Computed values

LDA predicts that a (100) slab of Cd2 S4 Se1 Zn3 in Imm2, orthorhombic (7.9 Å thick film) has an electron affinity of 4.16 eV.

r2SCAN gives a neutral Zn antisite on the Mg site in Cu1 Hf1 Mg1 Zn1 in F-43m, cubic (cell size N_atoms = 32) a density of states within about 0.4 eV of the Fermi level of 0.330 states/eV per atom.

PET-MAD-S 1.6 (machine-learned potential) predicts that TlCl in Fm-3m has a volume of 33.4 Å³ per atom. Measurements on TlCl (Pm-3m) find a volume of 29.68 Å³/atom (diffraction).

r2SCAN gives a (10-11) slab of Ca4 Se3 in R-3m, rhombohedral (3.5 Å thick film) a mean distance to the nearest neighbour of 2.855 Å, a distance between the film's outermost nuclei of 2.273 Å and a shortest distance between two atoms of 2.790 Å.

MACE-MPA-0 (machine-learned potential) predicts that CrFePd5Pt in Amm2 has a volume of 15.0 Å³ per atom.

PBEsol gives CaPuO4 in R-3m (remark: doubtful) a density of states within about 0.4 eV of the Fermi level of 0.607 states/eV per atom and a spin polarisation near the Fermi level of 99.99 %.

r2SCAN predicts that As1 Sn2 Te1 in P-3m1, trigonal has a lattice constant a of 4.214 Å and a lattice constant c of 21.62 Å.

PBEsol predicts that Ti2TaGe6 in C222 (remark: without LO-TO splitting) has a highest zone-center phonon of 288 cm⁻¹.

MACE-MPA-0 (machine-learned potential) gives Mo3SiGe5 in C2 a shear modulus (Hill average) of 111.1 GPa, a Young's modulus (Hill average) of 278.0 GPa, a highest zone-centre vibration of the computed cell of 305.5 cm⁻¹, an energy of mixing from MoSi2 and MoGe2 in the P6222 structure of 18.68 meV/atom, a Poisson's ratio (Hill average) of 0.251 and a longitudinal speed of sound in a polycrystal of 6.345 km/s.

PBEsol predicts that a neutral H interstitial in Ca6MoO8 in Fm-3m (30-atom cell) (remark: doubtful) has a density of states within about 0.4 eV of the Fermi level of 0.190 states/eV per atom, a spin polarisation near the Fermi level of 96.83 %, a net spin moment of the cell of 5 μB and a largest spin moment on one atom of 1.471 μB.

DD-RSH-CAM predicts that a substitutional Bi impurity at the Ge site in orthorhombic calcium metagermanate perovskite (1/8 substitution) (remark: doubtful) has a calculated widest gap near the Fermi level of 1.998 eV.

r2SCAN+SOC predicts that Sc5Se4S in Immm has a density of states within about 0.4 eV of the Fermi level of 0.609 states/eV per atom.

rMS-RPBEl predicts that As1 Ga3 In1 N3 in Cm, monoclinic has a density of states within about 0.4 eV of the Fermi level of 0.062 states/eV per atom.

PBEsol gives a substitutional Al impurity at the Fe site (next to 8 Fe) in Co2 Fe6 Ni1 Pt1 in P4mm, tetragonal (Al doping level: 16.7%) a lattice constant a of 2.674 Å, a lattice constant c of 16.28 Å, a mean distance from the doped site to its 8 nearest neighbours of 2.523 Å and a change in volume per atom of 0.941 %.

HSEsol gives a (10-10) slab of Fe3 Ga1 Ta2 in P63/mmc, hexagonal (4.2 Å thick film) a work function of 4.24 eV.

PBEsol+D3(BJ) predicts that a substitutional Hg impurity at the Al site (site 2 of 6) in Al6 Ga1 N1 P6 in Cm, monoclinic (1/18 substitution) (remark: doubtful: it includes the strain energy of another functional's geometry) has a substitution energy of 2.25 eV.

r2SCAN predicts that a substitutional Te impurity at the S site in barium disulfide in C2/c, monoclinic (1/16 substitution) has a lattice constant a of 9.460 Å, a lattice constant b of 4.816 Å, a lattice constant c of 9.129 Å, a mean distance from the doped site to its nearest neighbour of 2.447 Å and a change in volume per atom of 2.504 %.

rVV10 predicts that a substitutional Cr impurity at the Pt site in Pt1 Se2 Te2 Zr1 in P-3m1, trigonal (1/4 substitution) has a density of states within about 0.4 eV of the Fermi level of 0.382 states/eV per atom, a spin polarisation near the Fermi level of 9.16 %, a net spin moment of the cell of 2.681 μB and a largest spin moment on one atom of 2.828 μB.

PET-MAD-S 1.6 (machine-learned potential) gives C3 Ge5 Pb4 Si4 in Imm2, orthorhombic a bulk modulus of 65 GPa.

r2SCAN+D3(BJ) gives aluminium monoselenide in P63mc, hexagonal a lattice constant a of 3.739 Å, a lattice constant c of 32.87 Å, a density of 3.537 g/cm³, a mean distance to the nearest neighbour of 2.441 Å and a mean spacing of the layers of 8.217 Å.

PET-OMat-S (machine-learned potential) gives a neutral Al antisite on the Sc site (site 2 of 2) in Al2 In1 N6 Sc3 in P-3m1, trigonal (48 atoms per supercell, pure elements as reference) a formation energy of 1.93 eV.

PBEsol gives Mg1 O3 Pt1 in R3c, rhombohedral a volume of 10.5 Å³ per atom.

PBE0 gives a neutral Ga monovacancy (site 2 of 4) in Al1 Ga4 Sb5 in Cm, monoclinic (cell size N_atoms = 30) (remark: doubtful: a hybrid seldom loses a moment, so this one has probably kept a false state from its start) a calculated gap between filled and empty levels of 0.000 eV, a net spin moment of the cell of 0.000 μB and a largest spin moment on one atom of 0.000 μB.

HSEsol gives a neutral K vacancy in K2CuPbN6O12 in Fmmm (44-atom cell) (remark: doubtful: the run may have ended in a false, metastable or unconverged electronic or spin state) a largest spin moment on one atom of 0.696 μB.